Computed values

chromous orthosilicate (space group Fddd) was studied in spin-polarised G₀W₀@HSE06, where its energy of the lowest unoccupied d state relative to the CBM (G0W0 on HSE06) equals 0.58 eV. Within r²SCAN, Ga4As3N (space group P-43m) is found to have a crystallographic density Dx of 5.54 g cm⁻³, an energy above the convex hull of competing phases of 221 meV atom⁻¹, an E_coh per atom of 3.38 eV per atom and a D(EF) of 0.05 per eV per atom. Within r²SCAN, CuAlSeS (space group Cc) is found to have a V/N of 19.9 Å3/atom. Sr5Bi2Te2Se6 (space group P-3m1) was studied in AMSET (on r²SCAN's bands), where its electron drift mobility in the PV cell equals 141.5 cm²/Vs and its hole mobility (μh) of the cell's absorber equals 31.6 cm²/Vs. Within HSE, K3B6O10Br (space group R3m) is found to have a calculated bandgap energy of 6.70 eV. Ti2GaC MAX phase(10-11) surface (space group P63/mmc) was studied in r²SCAN, where its surface formation energy equals 2.22 J m⁻². Within r²SCAN+rVV10, K2Cu(C2O4)2·4H2O (space group P21/c) is found to have a V/N of 10.4 Å3/atom. MnRhAs (space group P-62m) was studied in r²SCAN, where its net magnetic moment μ equals 0.00 μ_B/atom. 1T-zirconium(IV) selenide (space group P-3m1) was studied in AFQMC on cohesion (against r²SCAN+rVV10), where its ΔE_coh (AFQMC − DFT) equals 0.03 eV per atom. Within r²SCAN, La3YMn4Si4 (space group P4mm) is found to have a V/N of 21.5 Å3/atom. ScFeGe(10-10) surface (space group P-62m) was studied in r²SCAN, where its surface formation energy equals 1.73 J m⁻². Within r²SCAN, A15 Mo3Sn is found to have a bulk modulus K of 231 GPa. Experimentally, Sr2Mn2O5 (Pbam) has an ordered moment of 3.44 μB (for Mn, 20 K, neutron powder diffraction). Within HSE, Sr2Mn2O5 (space group Pbam) is found to have a largest atomic magnetic moment of 3.17 μB, a saturation magnetisation μ_0M_s of 0.00 T and an energy gain of the FM state over the most stable alternative spin configuration of -60 meV per magnetic atom. Within derived from G₀W₀@HSE06, ditantalum pentoxide (space group C2) is found to have a G₀W₀ quasiparticle gap opening relative to HSE06 of 0.46 eV. Within r²SCAN, β-silver vanadium trioxide(4 0 -1) surface (space group Cm) is found to have a surface formation energy of 0.38 J m⁻². Within r²SCAN, LaNiIrO6 (space group P312) is found to have a bulk modulus K of 155 GPa.